Computed values

When Al2Nb3W3 (R32, rhombohedral) is calculated with PBE, the enthalpy of formation is -0.11 eV atom⁻¹.

When Zn2STe (P3m1) (-3% biaxial strain in the (0001) plane) is calculated with HSE06@PBE, the computed Eg (direct) is 0.978 eV.

When hexagonal B2Nb (+1% strain along the [0001] axis, no transverse cell relaxation) is calculated with PBEsol, the density of states within about 0.2 eV of the Fermi energy is 0.340 states/eV per atom, the mean Fermi velocity ⟨vF⟩ is 8.219 10⁵ m/s, the directionally averaged bare plasma frequency is 8.504 eV, the ab-plane unscreened plasma frequency is 8.461 eV, the ωp ∥ c is 8.588 eV and the orientation-averaged ρλ product is 6.014 10⁻¹⁶ Ω m².

We ran r2SCAN on Pb3Sr5 (I4/mmm, tetragonal) and found that its enthalpy of formation is -0.45 eV atom⁻¹.

When Al2Ge2Sr (P-3m1, trigonal) is calculated with PBE, the density of states within about 0.2 eV of the Fermi energy is 0.116 states/eV per atom.

We ran LDA on rock-salt OSr (Fm-3m, cubic) (biaxially strained by +0.75% in the (001) plane) and found that its average volume per atom is 16.6 Å³ per atom. Experiment gives unstrained OSr (Fm-3m) a volume of 17.19 Å³/atom (298 K, diffraction).

We ran PBE on AlCNb2 MAX phase (pressurized to 2 GPa) and found that its average volume per atom is 14.5 Å³ per atom.

When ordered InSb0.5As0.5 (P-4m2, tetragonal) is calculated with PBEsol, the polycrystalline transverse sound velocity is 1.977 km s⁻¹ and the Debye temperature from elastic constants is 208.4 K.

When CdHgSeTe (Pmm2, orthorhombic) is calculated with PBEsol, the isotropic shear modulus μ (Hill approximation) is 14.00 GPa, the Hill-averaged Young's modulus is 38.15 GPa, the Poisson's ratio (Hill) is 0.362, the longitudinal wave velocity of the polycrystalline aggregate is 3.075 km s⁻¹, the polycrystalline transverse sound velocity is 1.429 km s⁻¹ and the Debye temperature from elastic constants is 151.8 K.

We ran PBEsol on rock-salt CZr (Fm-3m, cubic) (-1.5% [110] uniaxial strain) and found that its average volume per atom is 12.6 Å³ per atom. Experimentally, unstrained CZr (Fm-3m) has a volume of 12.98 Å³/atom (298 K, diffraction).

We ran LAK on Na2O (Fm-3m) (-3% uniaxial strain along [001]) and found that its average volume per atom is 13.5 Å³ per atom. In the lab, unstrained Na2O (Fm-3m) shows a volume of 14.25 Å³/atom (diffraction).

We ran PBEsol on delafossite AgInO2 (biaxially strained by +4.5% in the (0001) plane) and found that its isotropic shear modulus μ (Hill approximation) is 29.60 GPa, its Hill-averaged Young's modulus is 80.70 GPa, its elastic constant C11 is 135.1 GPa, its elastic constant C12 is 52.94 GPa and its elastic constant C13 is 75.57 GPa.

We ran PET-OMat-S (machine-learned potential) on hexagonal SZn (-1% [0001] uniaxial strain) (remark: without LO-TO splitting) and found that its maximum zone-center phonon frequency (no LO-TO splitting) is 330 cm-1. As measured, unstrained SZn (F-43m) has a highest zone-centre phonon of 278 cm⁻¹ (at 16 K, by Raman scattering).

We ran PBEsol on PtBiSe (P213) and found that its bulk modulus B is 108 GPa.

When HSeY (P-6m2, hexagonal) (+0.8% [11-20] uniaxial strain) is calculated with optB86b-vdW, the average volume per atom is 16.5 Å³ per atom.

When CPVW (R3m, rhombohedral) is calculated with PBEsol, the Debye temperature from elastic constants is 494.4 K.